Simulation summary

## scotlandite (PbSO₃)
PBE results
V/N: 15.4 Å³ per atom
experiment: volume = 14.77 Å³/atom (diffraction)

## SrCa₃As₂H₂ (Fmmm)
PBE results
V/N: 23.6 Å³ per atom

## CaMn2PAs (P3m1)
MACE-MPA-0 (machine-learned potential) results
V/N: 18.0 Å³ per atom

## Ti₅Co (R3̄m)
PBE results
V/N: 16.0 Å³ per atom

## LuCuNI (P3m1)
PBE+D3(BJ) results
V/N: 19.9 Å³ per atom

## PtNi₅ (C2/m)
SevenNet-l3i5 (machine-learned potential) results
V/N: 11.8 Å³ per atom

## La₂Pd₂Pt₂Ga₃Al₃ (P3̄m1)
PET-MAD-S 1.6 (machine-learned potential) results
V/N: 18.4 Å³ per atom

## K2TeCl6 (Fm-3m)
PET-OMAD-S+D3(BJ) (machine-learned potential) results
V/N: 26.6 Å³ per atom
experiment: volume = 28.96 Å³/atom (diffraction)

## weberite Na₂NiGaF₇
PET-OMat-S+D3(BJ) (machine-learned potential) results
remark: not the ground state
V/N: 12.6 Å³ per atom

## Au₂O₃ (Fdd2)
MACE-MPA-0 (machine-learned potential) results
V/N: 14.1 Å³ per atom
experiment: volume = 12.95 Å³/atom (diffraction)

## PtSeS (P21/c)
LDA results
V/N: 20.1 Å³ per atom

## orthorhombic GeSe
LDA results
V/N: 21.2 Å³ per atom
experiment: volume = 22.57 Å³/atom (diffraction)